DFT results

monoclinic MgCd2Zn3Te6 in Cm, No. 8, under biaxial strain of -2.25% in the (010) plane by PET-OMat-S (machine-learned potential) -> cell volume per atom 32 Å3/atom
tetragonal Sn2ZrPbO6 in P4mm, No. 99, at a pressure of 7.5 GPa by SCAN -> cell volume per atom 13 Å3/atom
trigonal ordered Sc0.5Ga0.5N in P3m1, No. 156, at a pressure of 3 GPa by PET-OMat-S (machine-learned potential) -> cell volume per atom 13 Å3/atom
monoclinic TlKIn2O2 in Cm, No. 8, at a pressure of 4 GPa by PET-MAD-S 1.6 (machine-learned potential) (remark: doubtful: it relaxed to a cell whose proportions differ from the given one's by over 8%) -> cell volume per atom 20 Å3/atom
hexagonal MoNi7 in P-6m2, No. 187, under biaxial strain of +1% in the (0001) plane by EAM (force field) -> cell volume per atom 12 Å3/atom
La4Sn3 in R-3 by optB88-vdW -> cell volume per atom 34 Å3/atom
monoclinic Y3AsS in P2_1/m, No. 11 by r²SCAN -> cell volume per atom 25 Å3/atom
L12 Ni3Fe in Pm-3m by r²SCAN -> cell volume per atom 11 Å3/atom; vs experiment: volume = 11.14 Å³/atom (diffraction)
β-mercury(II) sulfide in F-43m, No. 216, uniaxial [111] strain of -3.6% by sX-LDA -> cell volume per atom 25 Å3/atom; vs experiment: unstrained HgS (F-43m): volume = 25.05 Å³/atom (diffraction)
In3GaAl3P7 in R3m by PBEsol -> cell volume per atom 22 Å3/atom
trigonal PbMn2Cl6 in P-31m, No. 162, uniaxial [0001] strain of +1% by r²SCAN -> cell volume per atom 26 Å3/atom
rhombohedral SiCl3 in R-3, No. 148 by PET-OMat-S+D3(BJ) (machine-learned potential) -> cell volume per atom 29 Å3/atom